DFT results

Q: What does GGA-PBE give for Al5Ga (#12)?
A: The calculated band gap is 0.0 eV.

Q: What does WC give for ordered In0.25Ga0.75S (#6) (remark: doubtful: it includes the strain energy of another functional's geometry)?
A: The energy of mixing from InS and GaS in the Pnnm structure is 9.371 meV/atom.

Q: What does LAK give for NaCl-type lanthanum monotelluride?
A: The volume is 36 Å³/atom.
In the lab, it shows a volume of 33.11 Å³/atom (diffraction).

Task: estimate the PET-MAD-S 1.6 (machine-learned potential) result for the (110) surface of Ge (Ia-3) (4.9 Å film, hydrogen-capped).
Answer: surface energy relative to the bulk and H2 molecules 0.423 J/m²

Task: estimate the HSE06 result for the (010) surface of ScInN2 (Pmmn) (9.1 Å film).
Answer: electron affinity 2.3 eV

Task: estimate the PW91 result for a neutral vacancy on the sulfur sublattice in PdSSe (#14) (pure-element reservoirs, 24-atom supercell) (remark: doubtful: it includes the strain energy of another functional's geometry).
Answer: formation energy 1.9 eV

Q: What does AM05 give for brookite titanium dioxide (010) (13.8 Å slab) (remark: doubtful: it includes the strain energy of another functional's geometry)?
A: The surface energy is 0.9 J/m2.
As measured, TiO2 (brookite, Pbca) has a mean surface energy of 1 J/m² (calorimetry).

Q: What does optB86b-vdW give for a neutral nickel-on-platinum antisite defect in CoFeNiPt (#123) (32-atom simulation cell)?
A: The density of states within about 0.4 eV of the Fermi level is 0.886 states/eV per atom, the spin polarisation near the Fermi level is -43.33 %, the net spin moment of the cell is 43.14 μB and the largest spin moment on one atom is 2.842 μB.

Task: estimate the PET-MAD-S 1.6+D3(BJ) (machine-learned potential) result for a neutral selenium-on-tin antisite defect (next to 3 S and 3 Se) in ordered SnS1.5Se0.5 (#156) (pure-element reservoirs, 24-atom supercell).
Answer: formation energy 2.1 eV

Task: estimate the PBE+D3(BJ) result for a 2D sheet of ordered Hf0.6Zr0.4S2 (#12) (1-layer).
Answer: cleavage energy 0.4 J/m2

Q: What does GGA-PBEsol give for NiPtSi2 (#99)?
A: The formation energy is -0.6 eV/atom.

Q: What does GGA-PBEsol give for CO6SiTi (#3)?
A: The mean electronic relative permittivity is 3.164.